When Mg16O15N in Im-3m is calculated with WC, the largest spin moment on one atom is 0.516 μB.
We ran r2SCAN meta-GGA on SnGeSSe in Pmn21 (remark: doubtful: it includes the strain energy of another functional's geometry) and found that its formation energy is -0.34 eV per atom.
As measured, Sr2MgWO6 (I4/m) has a band gap of 3.6 eV (powder, diffuse reflectance). When Sr2MgWO6 in I4/m is calculated with r2SCAN meta-GGA, the calculated band gap is 3.34 eV.
When InTe (P63/mmc) is measured, the band gap is 2.1 eV (film, 1 layer, scanning tunnelling spectroscopy). When an ultrathin sheet of InTe in P-6m2 (3L) is calculated with optB86b-vdW, the calculated smallest direct gap is 0.772 eV.
We ran PET-OMat-S (machine-learned potential) on the (110) surface plane of MnCoAl2 in P4/mmm (film thickness 4.0 Å) and found that its surface energy is 1.91 J/m².
When the (100) surface plane of WCrSi4 in Cmmm (film thickness 8.9 Å) is calculated with DFT-LDA (remark: doubtful), the surface energy is 2.41 J/m².
We ran DFT (PBE) on an ultrathin sheet of PtSe2 and found that its lattice constant a is 3.745 Å and its height between the outermost atoms is 2.622 Å.
When a neutral missing B atom (site 1 of 3) in AlB3N4 in Pm (32-atom supercell, referenced to the pure elements) is calculated with rev-vdW-DF2, the formation energy is 7.38 eV.
We ran DFT (PBE) on CaMgO2 in P4/mmm and found that its energy of mixing from CaO and MgO in the Fm-3m structure is 149.1 meV/atom.
We ran DFT (PBE) on the (0001) surface plane of β-Si3N4 (film thickness 7.3 Å) and found that its ionization potential is 5.79 eV.
When RuFeCl6 in R3 is calculated with DFT-LDA, the net magnetic moment is 0.75 μB per atom.
We ran DFT (PBEsol) on LaYAl6 in P-6m2 and found that its density of states within about 0.2 eV of the Fermi level is 0.335 states/eV per atom.
When NaLi5ZnGa2 in Cm is calculated with DFT (PBEsol), the mean distance from Na to its 10 nearest neighbours is 3.108 Å and the mean distance from Li to its 10 nearest neighbours is 2.948 Å.
When the (100) surface plane of CoNiGe2 in Pmn21 (film thickness 6.8 Å) is calculated with BLYP, the work function is 4.24 eV.
When TaSi3C4 in Cm is calculated with optB88-vdW, the density of states within about 0.4 eV of the Fermi level is 0.297 states/eV per atom.
We ran DFT (PBE) on SiO2 in P1 and found that its lattice constant a is 4.959 Å, its lattice constant b is 7.139 Å and its lattice constant c is 7.145 Å.
In experiments on In2O3 (Ia-3), the ionisation energy is 8.15 eV. When the (0001) surface plane of rh-In2O3 (film thickness 9.7 Å) is calculated with DFT-LDA, the ionization potential is 7.18 eV.
We ran DFT (PBEsol) on the (001) surface plane of Ta2CrSi6 in C222 (film thickness 12.9 Å) (remark: doubtful) and found that its surface energy is 2.44 J/m².
When TiO2 (rutile, P42/mnm) is measured, the mean surface energy is 2.2 J/m² (calorimetry). We ran DFT (PBE) on the (100) surface plane of rutile TiO2 in P42/mnm (film thickness 9.2 Å) (remark: doubtful: it includes the strain energy of another functional's geometry) and found that its surface energy is 0.68 J/m².
We ran PBE+D3 on a neutral Cu interstitial defect in In2Si2O7 in C2/m (33 atoms/cell) (remark: doubtful) and found that its net spin moment of the cell is 0.330 μB and its largest spin moment on one atom is 0.157 μB.
When Cu2HfZr3 in Cm is calculated with DFT (PBEsol), the volume is 18.6 Å³ per atom.
We ran DFT (PBEsol) on the (001) surface of tetragonal BaO2 in I4/mmm (16.9 Å film) and found that its electron affinity is 2.33 eV.
We ran HSE06+D3(BJ) on a Sn-on-As substitution (next to 4 In) in In5AlP4As2 in P3m1 (sublattice concentration 1/8) (remark: doubtful) and found that its net spin moment of the cell is 0.000 μB and its largest spin moment on one atom is 0.000 μB.
When S (Fddd) is measured, the volume is 25.76 Å³/atom (298 K, diffraction). We ran PBEsol+D3(BJ) on S in Pm-3m and found that its volume is 15.9 Å³ per atom.
When ZrWTe8 in P422 is calculated with DFT (PBE), the volume is 30.7 Å³ per atom.
We ran PET-OMAD-S (machine-learned potential) on the (11-20) surface plane of WC-type MoN in P-6m2 (film thickness 10.0 Å) and found that its surface energy is 2.09 J/m².
When the (11-20) surface plane of In2CO in R3m (film thickness 5.5 Å) is calculated with DFT (PBE) (remark: doubtful), the density of states within about 0.2 eV of the Fermi level is 0.258 states/eV per atom.
When the (100) surface plane of B19 WIr in Pmma (film thickness 4.4 Å) is calculated with DFT (PBEsol), the surface energy is 2.90 J/m².
When Sc2AlBiO6 in R3 is calculated with DFT (PBEsol), the hole mass (harmonic mean over directions) is 1.775 m_e, the shear modulus (Hill average) is 77.07 GPa, the Young's modulus (Hill average) is 199.7 GPa, the elastic constant C11 is 302.3 GPa, the elastic constant C12 is 146.4 GPa and the elastic constant C13 is 96.09 GPa.
When the (0001) surface of hexagonal diamond Si in P63/mmc (6.4 Å film, hydrogen-capped) is calculated with DFT (PBEsol), the electron affinity is 3.40 eV.
We ran HSE06 hybrid DFT on the (11-20) surface plane of SnSi2 in P-3m1 (6.2-Å-thick slab passivated with hydrogen) and found that its calculated smallest direct gap is 2.120 eV.
When an ultrathin sheet of P-AuBr (number of layers: 1) is calculated with PBEsol+D3(BJ), the electron affinity is 3.34 eV.